When tetragonal ZrO₂ is calculated with MS1, the electron effective mass is 0.84 m_e. When CaSnTeO₆ (P312, No. 149) (+3% axial strain in the [11̄00] direction) is calculated with r2SCAN, the volume is 13.6 A^3/atom. When Fe₂Mn₃Pt (P3̄m1, No. 164) is calculated with PBEsol, the lattice parameter along the a axis is 4.075 Å, the unit cell dimension c is 5.041 Å, the theoretical density is 10.80 g cm⁻³, the average nearest-neighbor distance is 2.449 Å, the shortest Pt–neighbor distance in the first coordination shell is 2.520 Å and the maximum distance from Pt to its first-shell neighbors is 2.541 Å. We ran r2SCAN on MnIrCoGe (F4̄3m, No. 216) and found that its B_0 is 215 GPa. We ran SCAN+rVV10 on C₆Br₆ (P2₁/c, No. 14) and found that its calculated E_g is 2.59 eV. When PbIn₂Se₂Te₂ (I4̄m2, No. 119) is calculated with vdW-DF-cx, the calculated E_g is 0.00 eV. We ran r2SCAN on CrPd₁₂ (Im3̄, No. 204) (remark: not the ground state; without LO-TO splitting) and found that its highest optical phonon frequency at Γ is 229 cm-1. When ZrPt2In (P42/mmc) is calculated with MVS, the D(E) averaged from about 0.4 eV below to about 0.4 eV above E_F is 0.624 states/eV per atom. When MoCo₅ (Cmmm, No. 65) is calculated with BEEF-vdW, the D(E) averaged from about 0.2 eV below to about 0.2 eV above E_F is 1.169 states/eV per atom, the spin polarization around the Fermi energy is -42.80 % and the largest on-site spin moment is 1.403 Bohr magnetons. When FeCo (R-3m) is calculated with rMS-RPBEl, the volume is 11.3 A^3/atom. When FeCo (Pm-3m) is measured, the volume is 11.66 Å³/atom (diffraction). We ran B1WC on InB₂N₃ (P6₃/m, No. 176) (pressurized to 1 GPa) and found that its calculated E_g is 2.95 eV. We ran SevenNet-l3i5 (machine-learned potential) on CeNiHg (P-62m) and found that its elastic tensor component C44 is 29.13 GPa, its Hill-averaged Poisson ratio is 0.370, its aggregate compressional wave velocity V_P is 3.062 km/s, its transverse acoustic velocity v_T in polycrystalline form is 1.390 km/s and its θ_D^el is 169.8 K. When NbIr₂Co (P4/mmm, No. 123) is calculated with PET-OMat-S (machine-learned potential), the θ_D^el is 438.8 K. We ran MS0 on PoSe₃ (Im3̄m, No. 229) (+1.5% equibiaxial strain in (001)) (remark: doubtful) and found that its strain energy is 3.866 meV per atom. When Ca₂TiBiSe₆ (R3̄, No. 148) is calculated with PET-OMat-S (machine-learned potential), the heat of formation is -1.05 eV per atom. When Co₂PdGeSi₂ (P4/mmm, No. 123) (pressurized to 12 GPa) is calculated with r2SCAN, the net magnetization is 0.24 μB per atom. When MgNb₂O₆ (P3̄1m, No. 162) is calculated with G0W0+BSE, the electron–hole binding energy of the lowest direct excitonic state is 0.940 eV, the lowest bright exciton energy is 4.137 eV and the 589 nm refractive index with excitonic contributions included is 2.312. When ordered Si₀.₅Ge₀.₅ (P3̄m1, No. 164) is calculated with HSE06, the lowest zone-centre optic mode frequency (negative when imaginary) is 67.11 cm-1. When Pt₄GeSe₅ (R3̄m, No. 166) is calculated with LDA, the calculated E_g is 0.00 eV. When ordered In₀.₅Ga₀.₅As (Imma, No. 74) is calculated with PBEsol, the volume is 20.7 A^3/atom. We ran TM on KMg₄Bi₃ (P4/mmm, No. 123) and found that its heat of formation is -0.31 eV per atom. We ran r2SCAN on Ga₂SiO (I4̄2d, No. 122) and found that its theoretical density is 4.594 g cm⁻³, its average nearest-neighbor distance is 2.147 Å, its lattice parameter along the a axis is 5.030 Å, its unit cell dimension c is 10.49 Å and its mean distance between the gallium site and the 2 closest atoms is 2.075 Å. When Ni₃CuAl₂ (P3m1, No. 156) is calculated with HSE06, the volume is 12.0 A^3/atom. We ran HSE06 on La4InSnGe4 (P4/m) (remark: doubtful: it includes the strain energy of another functional's geometry) and found that its heat of formation is -0.89 eV per atom. When YMnC2 (Cmcm) (spins up-up-down-down) is calculated with HSE06, the calculated E_g is 0.00 eV. When LiIrSn₂O₆ (R3, No. 146) is calculated with HISS, the calculated E_g is 2.92 eV. When TiMoGe₂Si₂ (F222, No. 22) is calculated with r2SCAN, the lattice parameter along the a axis is 4.755 Å, the cell parameter along the b axis is 8.490 Å, the unit cell dimension c is 8.655 Å, the theoretical density is 6.563 g cm⁻³ and the average nearest-neighbor distance is 2.548 Å. When SnPt₂SSe₅ (P3m1, No. 156) (+3% (0001) biaxial strain, out-of-plane dimension fixed) is calculated with r2SCAN+D3(BJ), the D(E) averaged from about 0.2 eV below to about 0.2 eV above E_F is 0.104 states/eV per atom, the strain energy is 23.59 meV per atom and the mean biaxial stress (tension positive) is 5.350 GPa. When CoGa₂S₄ (I4̄, No. 82) (UUD spin structure) is calculated with PBEsol, the largest on-site spin moment is 2.106 Bohr magnetons and the ΔE with respect to the parallel-spin start is -9.968 meV per Co atom. When ZnSbSe₂I (C2/m, No. 12) is calculated with PBEsol, the heat of formation is -0.44 eV per atom. When Pd7In (I4/mmm) (-4.5% uniaxial strain along [001]) is calculated with PBEsol, the volume is 15.0 A^3/atom. When Hf₅Os₄Co (P4/mmm, No. 123) (-3% equibiaxial strain in (001)) is calculated with PBEsol (remark: doubtful), the D(E) averaged from about 0.2 eV below to about 0.2 eV above E_F is 0.382 states/eV per atom, the spin polarization around the Fermi energy is 23.30 %, the largest on-site spin moment is 0.932 Bohr magnetons and the strain energy is 35.18 meV per atom.